DFT results

crystal & symmetry & case & theory & remark & result & expt. \\
\hline
Cs2Li4Br3Cl3 & I222 & - & HISS+SOC & - & isotropic aggregate V$_{S}$ 1.726 km s⁻¹; Debye temperature from elastic wave velocities 190.1 K & - \\
NiAs-type baria & P6$_{3}$/mmc, #194 & - & PBEsol+D3(BJ)+SOC & - & mean atomic volume 19.3 Å³ per atom & - \\
AlGaBaTe$_{4}$ & P4/nbm, #125 & - & r²SCAN+D3(BJ)-ATM & - & CBM effective mass 0.28 m₀ & - \\
magnesium monoxide & Fm$\bar{3}$m, #225 & +1% uniaxial strain along [111] & GGA-PBEsol & - & strain energy per atom 0.946 meV per atom; σ (uniaxial, tension positive) 3.308 GPa & - \\
LaTi3 & P-6m2 & - & GGA-PBEsol & doubtful & average Fermi velocity 2.256 10⁵ m/s & - \\
RuLaBa$_{2}$O$_{6}$ & R$\bar{3}$, #148 & +2% uniaxial strain along [11-20] & mTASK & not the ground state & largest single-site spin moment (m$_{max}$) 2.244 μB & unstrained RuLaBa2O6 (P-1): ordered moment 1.96 μB (powder, for Ru, neutron diffraction) \\
disilver oxide & Fm$\bar{3}$m, #225 & - & LDA & without LO-TO splitting & highest-frequency Γ mode without LO–TO splitting 133 cm^-1 & Ag2O (Pn-3m): highest zone-centre phonon 540 cm⁻¹ (powder, 300 K, far-infrared absorption) \\
ZnErAsO & R$\bar{3}$m, #166 & - & SevenNet-0 (machine-learned potential) & - & frequency of the lowest Γ-point optical mode (negative values denote imaginary frequencies) 50.98 cm^-1 & - \\
ZnMgCdS$_{3}$ & Cc, #9 & - & GGA-PBEsol & - & average electronic part of the relative permittivity 5.412; long-wavelength index of refraction (isotropic average) 2.326 & - \\
Mo$_{2}$VTiO$_{6}$ & R3, #146 & - & CHGNet 0.3.0 (machine-learned potential) & doubtful: it relaxed to a cell whose proportions differ from the given one's by over 8% & mean atomic volume 11.8 Å³ per atom & - \\
Ti5Si & Cmmm & - & r²SCAN & - & computed energy gap 0.00 eV & - \\
ordered NaAl$_{0.5}$In$_{0.5}$H$_{4}$ & Amm2, #38 & - & r²SCAN & - & CBM effective mass 0.68 m₀ & - \\
KLuSe2 & P-3m1 & - & GGA-PBEsol & - & mean atomic volume 27.4 Å³ per atom & - \\
Mg$_{3}$CaP$_{2}$N$_{6}$ & P1, #1 & - & GGA-PBEsol & - & directionally averaged hole effective mass (harmonic mean) 1.279 m₀; isotropic shear modulus μ (Hill approximation) 78.26 GPa; Young's modulus E in the Hill approximation 199.5 GPa; ν$_{H}$ 0.275; longitudinal wave velocity of the polycrystalline aggregate 8.994 km s⁻¹ & - \\
Mg$_{4}$PbTe$_{2}$SSe$_{2}$ & Cm, #8 & - & SOGGA & - & directionally averaged hole effective mass (harmonic mean) 0.384 m₀; mixing enthalpy with respect to C2/m PbMg$_{4}$S$_{3}$Se$_{2}$ and C2/m PbMg$_{4}$Te$_{3}$Se$_{2}$ 22.91 meV per atom & - \\
ordered Cs$_{2}$S$_{0.5}$Se$_{0.5}$ & P4/mmm, #123 & - & HSE & - & computed E$_{g}$ (direct) 2.736 eV & - \\
Li2GeSSe2 & Imm2 & - & GGA-PBEsol & - & mean atomic volume 21.8 Å³ per atom & - \\
BaLiP & P6$_{3}$/mmc, #194 & - & HSE & - & computed E$_{g}$ (direct) 1.704 eV & - \\
NbNa$_{2}$O$_{3}$F & I4mm, #107 & - & vdW-DF3-opt1 & doubtful & CBM effective mass 0.43 m₀ & - \\
SrZn2F6 & C2/m & -2.4% biaxial strain in the (001) plane & r²SCAN & without LO-TO splitting & highest-frequency Γ mode without LO–TO splitting 485 cm^-1 & - \\
chalcopyrite copper aluminium ditelluride & - & - & r²SCAN & - & ΔE$_{f}$ -0.43 eV per atom & - \\
Cs2MnF5 & P4/mmm & - & r²SCAN & - & largest single-site spin moment (m$_{max}$) 3.412 μB & - \\
AlGa$_{2}$P$_{3}$ & P3m1, #156 & +1% biaxial strain in the (0001) plane & CHGNet 0.3.0 (machine-learned potential) & - & strain energy per atom 1.323 meV per atom; direction-averaged in-plane stress σ$_{ip}$ (positive for tension) 1.042 GPa & - \\
Ag4SrAs2 & R-3m & - & GGA-PBEsol & - & frequency of the lowest Γ-point optical mode (negative values denote imaginary frequencies) 52.98 cm^-1 & - \\
Co2PdSn4 & R-3m & - & GGA-PBEsol & - & mean atomic volume 18.5 Å³ per atom & - \\
BaYZn4 & C2/m & - & r²SCAN & - & cell parameter a 9.460 angstrom; ρ 5.681 g cm⁻³; average distance from each atom to its closest neighbor 2.760 angstrom; mean bond length at the Zn site for 3-fold coordination 2.606 angstrom & - \\
ScIn2YN4 & R3m & - & LDA & - & directionally averaged hole effective mass (harmonic mean) 0.413 m₀ & - \\
WRu$_{3}$O$_{8}$ & Immm, #71 & - & LDA & - & mean atomic volume 10.4 Å³ per atom & - \\
SrMgAu2In2 & P-3m1 & - & GGA-PBEsol & without LO-TO splitting & highest-frequency Γ mode without LO–TO splitting 190 cm^-1 & - \\
LiK$_{2}$As & R3m, #160 & - & optB88-vdW & doubtful: it relaxed to a cell whose proportions differ from the given one's by over 8% & mean atomic volume 28.8 Å³ per atom & - \\
ordered GeSSe$_{0.5}$Te$_{0.5}$ & P3m1, #156 & - & r²SCAN+rVV10 & - & second-order elastic constant C$_{33}$ 34.86 GPa; second-order elastic constant C$_{44}$ 6.25 GPa; ν$_{H}$ 0.381 & - \\
SrSnWO6 & P312 & - & HSE & - & CBM effective mass 0.73 m₀ & - \\